compound	space group	case	method	remark	calculated band gap [eV]	experiment
LaDyAl2O6	Pmn21, orthorhombic	-	SCAN	4f levels left out	5.32	-
ZnBe3Te4	P3m1, trigonal	-	r²SCAN+rVV10	-	1.93	-
LaSeF	P63/mmc	-	HSE06	-	2.62	band gap = 2.81 eV (powder, diffuse reflectance)
MgZnBe2Te4	C2221, orthorhombic	-	HSE06	-	2.69	-
BaSrLaAlO5	Pnma, orthorhombic	-	HSE06	-	4.94	-
MgSi16As20	C2/m, monoclinic	-	HSE06	-	0.66	-
Al15BiSb8As8	C2, monoclinic	start: r²SCAN	GW (G0W0@r²SCAN)	-	0.70	-
Be2GaSi2N5	P21, monoclinic	-	HSE06	-	6.25	-
BaSrCa5Bi2SiO6	Fmm2, orthorhombic	-	HSE06	-	1.51	-
ScClF2	Cmcm, orthorhombic	-	HSE06+D3	-	5.56	-
brannerite-type zinc metavanadate	-	-	r2SCAN	-	2.63	band gap = 2.09 eV (powder, diffuse reflectance)
Ca3Ga2Hf2SiO12	I41/acd, tetragonal	-	HSE06	-	5.77	-
Li2MgSiTe4	I-42m, tetragonal	-	r²SCAN+rVV10	-	1.83	-
BaPdSe	P213, cubic	-	HSE06	-	1.16	-
K24Bi7AuCl48	P-1, triclinic	-	HSEsol	-	2.20	-
AuC12F23	P1, triclinic	-	HSE06	-	3.85	-
AgIrS2	P21/m	start: r²SCAN	GW (G0W0@r²SCAN)	-	1.58	-
K2ZnZrSe3S	Cm, monoclinic	-	DD-r²SCANH with spin-orbit coupling	-	1.81	-
In3AlS6	I41/amd	-	r²SCAN+rVV10	-	1.56	-
CsSe4S5	P-1, triclinic	-	HSE06	-	1.98	-
LiMgZn12AlGeF32	P1, triclinic	-	r²SCAN+rVV10	-	3.78	-
Mn31ReN32	Pm-3m, cubic	-	r2SCAN	-	0.00	-
CuAl3P2Se2	P-4m2, tetragonal	-	HSE06	-	1.90	-
Zn3WO6	P-421m, tetragonal	-	r²SCAN+rVV10	-	2.31	-
Co4Sc3Cr2V3O16	P2	-	HSE06	-	2.78	-
Tl2GeO3	P63/m, hexagonal	-	HSE06	-	3.31	-
Li2(NH3)Te	P21/c, monoclinic	-	G0W0 with spin-orbit coupling	-	4.30	-
Pt2Si3	P-4m2, tetragonal	-	r2SCAN	-	0.00	-
Tl4TiO4	I-4, tetragonal	-	DD-r²SCANH with spin-orbit coupling	-	3.22	-
SrRh3O6	Pnma	-	r2SCAN	-	0.00	-
Ca6Zr7Tc(BO3)14	R-3	-	HSE06	-	3.64	-
Na2MgCl4	Pbam, orthorhombic	-	HSE06	-	6.48	-